| crystal | symmetry | system | method | remark | calculated E$_g$ (direct) [eV] | measured |
|---|---|---|---|---|---|---|
| Ga2GeSiO7 | Cm | (010) surface, 4.1 Å film | HSE06@PBE | - | 3.471 | - |
| Al2Si2O7 | C2/c | (001) surface, 13.2 Å film | PBE0@PBE | - | 7.187 | - |
| rock-salt lithium chloride | #225 | (001) facet, 10.3-Å-thick slab | hybrid DFT (HSE06) | - | 7.098 | bulk LiCl (Fm-3m): band gap = 9.4 eV |
| rhombohedral bismuth(III) telluride | - | - | hybrid DFT (HSE06) | - | 0.785 | smallest direct gap = 0.18 eV |
| Li2HfO3 | C2/m | (100) surface, 4.7 Å film | HSE06@PBE | - | 6.011 | - |
| ScCuSe$_2$ | #122 | (110) facet, 4.0-Å-thick slab | rev-vdW-DF2 | - | 1.758 | - |
| ZnPbSSe | #156 | (11$\bar{2}$0) facet, 5.9-Å-thick slab | hybrid DFT (HSE06) | doubtful: the cells may differ in a second way, such as a distortion that only some of them made, so their differences needn't come from the stated change | 2.399 | - |
| ZrO2 | - | (100) film, about 9 Å thick | HSE06@PBE | - | 4.968 | - |
| ordered W$_{0.5}$Mo$_{0.5}$S$_2$ | #8 | - | PBE+D3(BJ) | - | 1.408 | W0.5Mo0.5S2 (alloy, 2H, P63/mmc): smallest direct gap = 1.94 eV (80 K, reflectance spectroscopy) |
| silicon dioxide (SiO$_2$) | #33 | (010) facet, 14.3-Å-thick slab | PW91 | - | 3.834 | bulk SiO2 (P42/mnm): optical gap = 8.75 eV (single crystal, 290 K, optical absorption threshold) |
| SnGeO4 | Cmmm | (010) surface, 6.6 Å film | PW91 | - | 1.340 | - |
| alpha-germanium monosulfide | - | two-dimensional structure, thickness of 3 layers | PBE0@PBE | - | 2.648 | bulk GeS (Pnma): smallest direct gap = 1.59 eV (single crystal, 295 K, photoreflectance) |
| LaH$_2$F | #191 | (11$\bar{2}$0) facet, 4.1-Å-thick slab | DFT (r2SCAN) | - | 3.680 | - |
| magnesium germanium nitride (MgGeN$_2$) | #160 | (11$\bar{2}$0) facet, 8.0-Å-thick slab | DFT-PBEsol | - | 0.727 | MgGeN2 (Pna21): band gap = 4.28 eV (film, optical transmittance) |
| ordered Zr$_{0.5}$Ti$_{0.5}$O$_2$ | #13 | (001) facet, 5.1-Å-thick slab | hybrid DFT (HSE06) | doubtful: the cells may differ in a second way, such as a distortion that only some of them made, so their differences needn't come from the stated change | 4.183 | bulk Zr0.5Ti0.5O2 (alloy, Pbcn): band gap = 3.65 eV (diffuse reflectance at room temperature) |
| rutile GeO2 | P42/mnm | (100) surface, 8.9 Å film | hybrid DFT (HSE06) | - | 3.701 | bulk GeO2 (rutile, P42/mnm): band gap = 4.68 eV |
| ordered Cd$_{0.5}$Hg$_{0.5}$S$_{0.5}$Se$_{0.5}$ | #156 | - | HSEsol | - | 0.561 | - |
| 4H-SiC | P63mc | (10-10) surface, 10.7 Å film, hydrogen-capped | PW91 | - | 2.595 | bulk SiC (3C, F-43m): smallest direct gap = 6.0 eV (298 K) |
| ThHfSi$_2$O$_8$ | #119 | (100) facet, 10.3-Å-thick slab | DFT (r2SCAN) | - | 4.906 | - |
| 3R-molybdenum diselenide | - | two-dimensional structure, 1L nanosheet | HSE06@PBE | doubtful: the step to a band edge, which was taken from another method's bands, may not hold here | 2.126 | bulk MoSe2 (P63/mmc): smallest direct gap = 1.57 eV (300 K, A exciton transition energy, exciton binding not added) |
| ordered GaP$_{0.5}$As$_{0.5}$ | #156 | (11$\bar{2}$0) facet, 3.9-Å-thick slab | HSE06@PBE | - | 2.578 | GaP0.5As0.5 (alloy, F-43m): smallest direct gap = 2.04 eV (polycrystal, 1e+17 carriers per cm³, 300 K, electroreflectance) |
| Sn3ZnO4 | Pmm2 | sheet, 2 layers | PBE+D3(BJ) | - | 1.669 | - |
| ordered AlP$_{0.5}$Sb$_{0.5}$ | #156 | - | HSE06@PBE | - | 0.889 | - |
| CaMg2Bi2 | P-3m1 | (0001) surface, 7.6 Å film | DFT-PBE | - | 0.568 | - |